Calculations on Sc3RhPd2 (P4/mmm) with r2SCAN meta-GGA yield an ε2 at 3 eV excluding the intraband (Drude) term of 4.8 and an ε2 at 5 eV excluding the intraband (Drude) term of 13.
Calculations on YCo3ZnB (P6/mmm) with r2SCAN meta-GGA yield an unscreened intraband plasma energy of 3.62 eV, a minimum principal-axis bare plasma energy ħω_p,min of 3.32 eV, a lowest plasmon energy ħω_pl of 14.10 eV, a localized surface plasmon resonance quality factor −ε1/ε2 at 633 nm of 0.17, a solar absorptance αs (opaque) of 42 % and a fraction of daylight transmitted by a 10-nm-thick film of 28 %.
With r2SCAN meta-GGA, we obtain for CaSbS3 (Pnma) an ε2 at 0.5 eV excluding the intraband (Drude) term of 14, an ε2 at 0.75 eV excluding the intraband (Drude) term of 15, an ε2 at 1 eV excluding the intraband (Drude) term of 7.6, an ε2 at 1.25 eV excluding the intraband (Drude) term of 2.7, an ε2 at 1.5 eV excluding the intraband (Drude) term of 3.6 and an ε2 at 2 eV excluding the intraband (Drude) term of 9.7.
Calculations on KCu2FeCl6 (P-1) with r2SCAN+U+rVV10 yield a cell volume per atom of 22.2 Å3/atom.
Calculations on ordered Sn0.125Ge0.875 (P-43m) with GW (G0W0@HSE06) yield a theoretical energy band gap of 0.20 eV. When Sn0.125Ge0.875 (alloy, Fd-3m) is measured, the band gap is 0.49 eV (film, 4 K, photoluminescence peak).
With r2SCAN meta-GGA, we obtain for CuGa12Al6 (R-3) an average interband ε₂ between 800 and 2500 nm of 104.
Calculations on RhNbO4 (P2/c) with r2SCAN meta-GGA yield a bulk elastic modulus of 227 GPa.
With r2SCAN meta-GGA, we obtain for YRuSb (Pnma) a volume-specific absorption cross-section σ_abs/V of a small sphere in H₂O (400–700 nm) of 14 μm²/μm³ and a volume-specific absorption cross-section σ_abs/V of a small sphere in H₂O (700–1350 nm) of 5.5 μm²/μm³.
Calculations on Rb3KAg2Sb2 (Pm) with r2SCAN+rVV10 yield an energy separation between the two highest valence bands of 0.11 eV.
Calculations on antifluorite Na2Te with HSE06 hybrid DFT yield a theoretical energy band gap of 2.93 eV.
With r2SCAN meta-GGA, we obtain for Ni4Cu3Sn (Pmma) a worst-axis resistivity scaling figure of merit ρ0 × λ of 14.8 ×10⁻¹⁶ Ω m².
With r2SCAN meta-GGA, we obtain for Sc2Zr3Ni2 (C2/m) an unscreened plasma frequency of 2.63 eV, a r.m.s. Fermi speed of 2.24 ×10⁵ m/s, a λ × ρ0 of 17.7 ×10⁻¹⁶ Ω m², a ħω_p,min of 2.09 eV, an ωp,max of 2.91 eV and a figure of merit ρλ along the optimal transport axis of 14.7 ×10⁻¹⁶ Ω m².
Calculations on La2Ir3PdGa4 (P-4m2) with r2SCAN meta-GGA yield an ε2 at 3 eV excluding the intraband (Drude) term of 13 and an ε2 at 5 eV excluding the intraband (Drude) term of 7.2.
Calculations on the 121Sb Mössbauer spectrum of La4GeSbN (Cmcm) with r2SCAN+rVV10 yield an antimony isomer shift referenced to InSb of 1.50 mm/s, an e²qQ for Sb of 2.76 mm/s, a Sb-site Vzz of -6.29 ×10²¹ V/m² and a quadrupole asymmetry parameter for antimony of 0.62.
Calculations on Fr4OsO6 (R-3c) with r2SCAN meta-GGA yield a theoretical energy band gap of 1.87 eV.
With r2SCAN+U+rVV10, we obtain for In2TiBr2Cl4 (C2/m) a minimum titanium–chlorine bond distance d_min of 2.34 Å, a minimum titanium–bromine bond distance d_min of 2.53 Å and a minimum indium–chlorine bond distance d_min of 3.29 Å.